Calculated properties

At the r2SCAN+U level, manganous fluoride [P42/nmc] (remark: has imaginary modes; without LO-TO splitting) shows a highest optical phonon frequency at Γ of 414 cm-1. In experiments on MnF2 (rutile, P42/mnm), the highest zone-centre phonon is 476 cm⁻¹ (single crystal, 298 K, B2g, highest Raman-active mode; infrared modes not listed, Raman scattering). At the DFT-r2SCAN level, CuPS3 [C2/m] (remark: without LO-TO splitting) shows a highest optical phonon frequency at Γ of 571 cm-1. At the r2SCAN+rVV10 level, ZrGeF6 [P2/c] (remark: without LO-TO splitting) shows a highest optical phonon frequency at Γ of 571 cm-1. According to DFT-r2SCAN, Mg2AlSbO6 [R3] (remark: without LO-TO splitting) has a highest optical phonon frequency at Γ of 741 cm-1. According to r2SCAN+U, SrMnSi2O6 [C2/c] (remark: without LO-TO splitting) has a highest optical phonon frequency at Γ of 1048 cm-1. At the r2SCAN+U level, the yttrium vanadium oxide Y2VO5 [P212121] (remark: has imaginary modes; without LO-TO splitting) shows a highest optical phonon frequency at Γ of 785 cm-1. At the r2SCAN+U+rVV10 level, Co(OH)2 [C2/m] (remark: has imaginary modes; without LO-TO splitting) shows a highest optical phonon frequency at Γ of 3762 cm-1. When Co(OH)2 (P-3m1) is measured, the highest zone-centre phonon is 3630 cm⁻¹ (powder, 295 K, infrared absorption). At the r2SCAN+rVV10 level, ordered In0.75Al0.25Sb [I-42m] (remark: without LO-TO splitting) shows a highest optical phonon frequency at Γ of 305 cm-1. At the DFT-r2SCAN level, K2SnCl4·H2O [Pnma] (remark: without LO-TO splitting) shows a highest optical phonon frequency at Γ of 3719 cm-1. At the DFT-r2SCAN level, strontium metasilicate [Pna21] (remark: without LO-TO splitting) shows a highest optical phonon frequency at Γ of 1058 cm-1. At the DFT-r2SCAN level, Sn6SiO8 [P63mc] (remark: has imaginary modes; without LO-TO splitting) shows a highest optical phonon frequency at Γ of 870 cm-1. According to DFT-r2SCAN, the magnesium iridium silicide MgIr3Si7 [R-3c] (remark: without LO-TO splitting) has a highest optical phonon frequency at Γ of 443 cm-1.